First-principles data

r2SCAN+rVV10 run on ZrTiTe4 in P2/m, Co substituting for Ti, 1 in 4 finished: lattice constant a = 6.638 Å, lattice constant b = 3.886 Å, lattice constant c = 6.687 Å, mean distance from the doped site to its 6 nearest neighbours = 2.662 Å, change in volume per atom = -1.146 %
PBEsol+SOC run on TiMnRuSn in F-43m, (110) surface, 4.3 Å film (remark: doubtful) finished: net magnetic moment = 0.66 μB per atom
HSE06 run on CuGa4AlTe8 in P-42m, Si substituting for Ga, 1 in 8 finished: calculated widest gap near the Fermi level = 0.657 eV, calculated gap between filled and empty levels = 0.000 eV
HSE03 run on Te2As2Se in R-3m, isolated sheet, 2-layer slab finished: ionization potential = 4.98 eV
r2SCAN run on PdCuZnAl in F-43m, (110) surface, 4.2 Å film (remark: doubtful: the k-mesh, or the interpolation on it, may be too coarse) finished: density of states within about 0.2 eV of the Fermi level = 0.521 states/eV per atom
r2SCAN run on CoSn2 in I4/mcm, Ru substituting for Co, 1 in 8 finished: lattice constant a = 6.329 Å, lattice constant c = 5.460 Å, mean distance from the doped site to its 10 nearest neighbours = 2.761 Å, change in volume per atom = 1.180 %
r2SCAN run on Hf3ZrRu4Co16 in P-43m finished: density = 10.70 g/cm³, mean distance to the nearest neighbour = 2.507 Å, lattice constant a = 6.742 Å, mean distance from Zr to its 16 nearest neighbours = 2.834 Å, mean distance from Hf to its 16 nearest neighbours = 2.822 Å
r2SCAN run on TiNb2 in I4/mmm, Hf substituting for Ti, 1 in 9 finished: lattice constant a = 3.317 Å, lattice constant c = 9.761 Å, mean distance from the doped site to its 14 nearest neighbours = 3.101 Å, change in volume per atom = 1.127 %
BLYP run on InAu3Sn in Pmmn, (100) surface, 7.4 Å film (remark: doubtful: it includes the strain energy of another functional's geometry) finished: surface energy = 0.35 J/m²
HISS run on Mg3Y3IrPt2 in P-62m, (10-10) surface plane, film thickness 12.6 Å finished: work function = 3.05 eV
PBEsol run on Zr3Mn3Ge2Si in P-62m, (10-10) surface plane, film thickness 11.3 Å finished: work function = 3.65 eV
r2SCAN run on LaYPd2 in P4/mmm, neutral Pd-on-Y antisite, 32-atom cell finished: mean outward shift of the defect site's first shell of neighbours = 0.117 Å, largest shift of a host atom = 0.505 Å
HSE06 run on Ba2Ca2Sn2AsP3 in Cm finished: volume = 29.0 Å³ per atom
OFR2 run on RhZn, (110) film, about 10 Å thick finished: work function = 4.83 eV
N12 run on Au4Al in P213, (001) surface plane, film thickness 13.8 Å (remark: doubtful: it includes the strain energy of another functional's geometry) finished: surface energy = 1.19 J/m²
r2SCAN run on ZrTeHI in R3m, isolated sheet, 1L nanosheet finished: calculated smallest direct gap = 2.000 eV
PET-OMAD-S (machine-learned potential) run on Sc3Cu3SiGe2 in P-62m finished: formation energy = -0.73 eV per atom
PBEsol run on Ba3Sr2Pt, slab cut parallel to the (100) plane, slab thickness of about 9 Å, indexed in the ordered cell, Ba atoms nearest the surface replaced with Ca finished: work function = 2.84 eV
PBEsol run on CuPdAu10 in C2/m finished: volume = 16.3 Å³ per atom
r2SCAN run on Fe13Ge3 in Pm-3m, gold substitutional on iron (Au_Fe) (site 2 of 4), sublattice concentration 1/26 (remark: doubtful) finished: net spin moment of the cell = 64.63 μB
r2SCAN run on La6Co2N in C2/m, (110) surface plane, film thickness 7.5 Å finished: surface energy = 0.60 J/m²
HISS run on V4Ni2P3 in Amm2, (010) surface plane, film thickness 20.9 Å finished: work function = 4.16 eV
LDA run on PdAuBi6 in R-3, (11-20) surface, 10.5 Å film (remark: doubtful: it includes the strain energy of another functional's geometry) finished: surface energy = 0.72 J/m²
SCAN run on Sr6ZrO8 in Fm-3m, phosphorus substitutional on oxygen (P_O) (6-fold site), dopant: P, 12.5% finished: net spin moment of the cell = 1 μB, largest spin moment on one atom = 0.270 μB
HSE06 run on SrHfO3 in Pnma finished: calculated widest gap near the Fermi level = 5.862 eV, calculated gap between filled and empty levels = 5.862 eV [expt.: SrHfO3 (Pnma): band gap = 6.1 eV (film, spectroscopic ellipsometry)]
r2SCAN+SOC run on Hf6PtGe2 in P31m, silver substitutional on platinum (Ag_Pt), sublattice concentration 1/6 (remark: doubtful: it includes the strain energy of another functional's geometry) finished: substitution energy = 2.90 eV
HISS run on Sc3Te2Se2 in C2/m, (001) surface plane, film thickness 13.6 Å finished: work function = 4.16 eV
r2SCAN run on PbCd3Se2Te2 in Pmm2 (remark: doubtful) finished: hole mass (harmonic mean over directions) = 1.267 m_e
PBEsol+DMFT run on kesterite Cu2ZnGeS4, rhodium substitutional on germanium (Rh_Ge), sublattice concentration 1/4 finished: largest lasting moment of a d shell in the paramagnet = 0.281 μB, largest instantaneous moment of a d shell = 1.284 μB
BEEF-vdW run on AgCu2Al in P4mm, neutral silver-on-copper antisite defect (Ag_Cu) (8-fold site), 32-atom host supercell finished: density of states within about 0.4 eV of the Fermi level = 0.259 states/eV per atom
LDA run on InAl6N7 in Imm2 (remark: doubtful: it includes the strain energy of another functional's geometry) finished: formation energy = -1.51 eV per atom
r2SCAN run on thoreaulite (Ta2SnO6), vanadium substitutional on tin, sublattice concentration 1/4 finished: net spin moment of the cell = 3 μB, largest spin moment on one atom = 2.183 μB